Benchmark for β′-AgZn (Pm-3m)

### Formation energy
| source | value | notes |
|---|---|---|
| r2SCAN | -0.032 eV/atom | calculated |
| MACE-MPA-0 (machine-learned potential) | -0.048 eV/atom | calculated |
| PET-MAD-S 1.6 (machine-learned potential) | -0.043 eV/atom | calculated |
| PBEsol | -0.06 eV/atom | calculated |
| revPBE+D3(BJ) | -0.068 eV/atom | calculated |
| SevenNet-l3i5 (machine-learned potential) | -0.051 eV/atom | calculated |
| PET-OMAD-S (machine-learned potential) | -0.072 eV/atom | calculated |
| PET-OMat-S (machine-learned potential) | -0.052 eV/atom | calculated |
| LDA | -0.066 eV/atom | calculated |
| SevenNet-0 (machine-learned potential) | -0.053 eV/atom | calculated |
| revTPSS | -0.066 eV/atom | calculated |
| lab | -6.27 kJ/mol, or -0.0325 eV/atom | formation enthalpy, β-brass (B2), 298 K |

### Volume
| source | value | notes |
|---|---|---|
| LDA | 14.53 Å³/atom | calculated |
| rVV10 | 16.46 Å³/atom | calculated |
| MACE-MPA-0 (machine-learned potential) | 16.09 Å³/atom | calculated |
| revPBE | 16.53 Å³/atom | calculated |
| r2SCAN | 15.52 Å³/atom | calculated |
| vdW-DF | 17.2 Å³/atom | calculated |
| SevenNet-l3i5 (machine-learned potential) | 16.27 Å³/atom | calculated |
| optB88-vdW | 15.92 Å³/atom | calculated |
| PBE | 16.14 Å³/atom | calculated |
| PBEsol | 15.14 Å³/atom | calculated |
| PBE+D3 | 15.65 Å³/atom | calculated |
| PET-OMat-S (machine-learned potential) | 16.14 Å³/atom | calculated |
| MS2 | 15.12 Å³/atom | calculated |
| RPBE | 16.84 Å³/atom | calculated |
| lab | 15.72 Å³/atom | diffraction |

### Lattice constant a
| source | value | notes |
|---|---|---|
| PBE | 3.184 Å | calculated |
| PBEsol | 3.118 Å | calculated |
| LDA | 3.08 Å | calculated |
| r2SCAN | 3.142 Å | calculated |
| lab | 3.162 Å | CsCl type (B2) |
| lab | 3.156 Å | CsCl type |